Calculated properties

Tl2SiSTe2 [I4mm] by DFT (PBEsol) -> volume per atom 30.1 A^3/atom
Rh4Co5Ni [P-6m2] by PET-OMat-S (machine-learned potential) -> volume per atom 12.4 A^3/atom
beta-Zn2V2O7 [C2/m], -4.5% biaxial strain in the (001) plane by DFT (PBEsol) (remark: doubtful: it relaxed to a cell whose proportions differ from the given one's by over 8%) -> volume per atom 11.5 A^3/atom; vs expt.: unstrained Zn2V2O7 (C2/m): volume = 12.71 Å³/atom (diffraction)
MoReS4 [P21/m] by rev-vdW-DF2 -> volume per atom 18.1 A^3/atom
Ni5Cu7 [P3m1], -1.2% biaxial strain in the (0001) plane by MEAM (force field) -> volume per atom 11.2 A^3/atom
Sc5Ge3 [P63/mcm] by MACE-MPA-0 (machine-learned potential) -> volume per atom 20.3 A^3/atom
WIrO4 [Cmmm], +0.5% biaxial strain in the (100) plane by DFT (r2SCAN) -> volume per atom 11.2 A^3/atom
η-AuSn4 [Ccce] by DFT (r2SCAN) -> volume per atom 25.5 A^3/atom; vs expt.: AuSn4 (Aea2): volume = 24.84 Å³/atom (diffraction)
Cu4Zn3 [Immm], at 2.5 GPa by HISS -> volume per atom 12.5 A^3/atom
Zr3NbIn2C2 [P3m1] by DFT (r2SCAN) -> volume per atom 17.7 A^3/atom
Au3Ga3S3Te2Se [Cm] by DFT (PBEsol) -> volume per atom 24.0 A^3/atom
Pt4PdNi7 [P-1] by EAM (force field) -> volume per atom 12.3 A^3/atom
Mo2S3 [P21/m] by DFT (r2SCAN) -> volume per atom 16.7 A^3/atom; vs expt.: volume = 16.48 Å³/atom (diffraction)
CdZn7S8 [P3m1] by DFT (PBEsol) -> volume per atom 19.9 A^3/atom
C6H8O4 [P1], +1.2% biaxial strain in the (010) plane by HSE06+D3 -> volume per atom 8.8 A^3/atom; vs expt.: unstrained C6H8O4 (P1): volume = 9.21 Å³/atom (293 K, diffraction)
PbSiGe2 [Amm2], +0.8% uniaxial strain along [100] by DFT (PBEsol) -> volume per atom 26.1 A^3/atom
HfGa12 [Fm-3m] by DFT (PBEsol) (remark: doubtful: two programs disagree under PBEsol) -> volume per atom 22.0 A^3/atom
V2CSb [P63/mmc], +4.5% biaxial strain in the (0001) plane by DFT (r2SCAN) -> volume per atom 14.2 A^3/atom
B19 MoPt by DFT (PBEsol) -> volume per atom 14.9 A^3/atom
Ca4ZnCu5Sn2 [Amm2] by DFT (PBEsol) -> volume per atom 18.9 A^3/atom
BaAg2Pd [Cmcm], -0.8% biaxial strain in the (100) plane by DFT (r2SCAN) -> volume per atom 24.7 A^3/atom
MnIrCoPb [F-43m] by DFT (r2SCAN) -> volume per atom 15.5 A^3/atom
Sn2Si2CGe3 [Cmm2] by DFT (r2SCAN) -> volume per atom 21.3 A^3/atom
FeCoIn [I4mm] by DFT-LDA -> volume per atom 13.2 A^3/atom